Calculated properties

PET-OMat-S (machine-learned potential) predicts that Al₃NiRhCo (P4mm, No. 99) has an elastic constant C44 of 116.6 GPa, a νH of 0.294, a longitudinal sound speed in the polycrystalline material of 6.458 km/s, a S-wave velocity of the polycrystalline material of 3.489 km/s and a Debye temperature from elastic wave velocities of 500.6 K.
PBEsol predicts that TiSiC₂ (P3m1, No. 156) has a V/N of 12 Å3/atom.
PET-OMAD-S (machine-learned potential) predicts that YSc4N5 (C2/m) (-3% biaxial strain in the (010) plane) has a V/N of 11 Å3/atom.
Stillinger-Weber (force field) gives Cd₅Hg₂S₆Te (R3m, No. 160) (remark: without LO-TO splitting) a highest optical phonon frequency at Γ of 372 cm^-1.
HSE06@PBE predicts that Pb₃SeTe₂ (P3̄m1, No. 164) (external pressure of 3 GPa) has a computed lowest direct bandgap of 0.835 eV.
Tersoff (force field) gives Ge (Cmcm, No. 63) a V/N of 25 Å3/atom. When Ge (Fd-3m) is measured, the volume is 22.63 Å³/atom (298 K, diffraction).
PET-OMat-S (machine-learned potential) gives ordered Na₀.₅Li₀.₅I₃O₈ (P4̄, No. 81) a V/N of 16 Å3/atom.
PBEsol predicts that Ni₆FeMn (P4/mmm, No. 123) has a magnetic moment of 1.2 μB/atom.
PBEsol predicts that ordered Sn₀.₂₅Ge₀.₇₅O₂ (Immm, No. 71) (+1.2% [010] uniaxial strain) has an a-axis lattice constant of 5.920 angstrom, a unit-cell parameter b of 6.421 angstrom, a unit cell dimension c of 6.454 angstrom, a theoretical density of 6.289 g/cc, a mean nearest-neighbour distance of 1.905 angstrom and a distance from oxygen to the closest atom in its first coordination shell of 1.883 angstrom.
PET-MAD-S 1.6+D3(BJ) (machine-learned potential) gives ordered Mg₀.₃₇₅Cd₀.₆₂₅Te (Amm2, No. 38) (ordered Amm2 structure with 54% unlike-atom pairs) a modulus of rigidity (Hill average) of 11.76 GPa and a Hill-averaged Young's modulus of 32.05 GPa.
PBEsol predicts that TaScBa₂O₆ (P4/mmm, No. 123) (+0.5% [100] uniaxial strain) (remark: without LO-TO splitting) has a highest optical phonon frequency at Γ of 753 cm^-1.
rSCAN gives PbTaGe₂ (P4̄m2, No. 115) a mean density of states in a window of roughly ±0.2 eV centred on EF of 0.590 states/eV per atom and an average Fermi velocity of 4.902 10⁵ m/s.
PBEsol gives Al₈CuPtIr₂ (C222, No. 21) (-1.2% [001] uniaxial strain) an elastic strain energy of 0.987 meV atom⁻¹ and a uniaxial stress (tension positive) of -1.810 GPa.
HSE06 gives cubic TaNaO₃ (+1.5% [001] uniaxial strain) a computed bandgap energy of 3.6 eV. In the lab, unstrained TaNaO3 (perovskite, Pnma) shows a band gap of 4.0 eV (powder, solid-state synthesis at 850 °C).
MACE-MPA-0+D3(BJ) (machine-learned potential) predicts that ordered Hf₀.₂₅Zr₀.₇₅O₂ (Pm, No. 6) ((001) in-plane biaxial strain of +1.2%) has a V/N of 12 Å3/atom.
optB88-vdW gives ZnBeS₂ (P3m1, No. 156) a CBM effective mass of 0.61 m₀.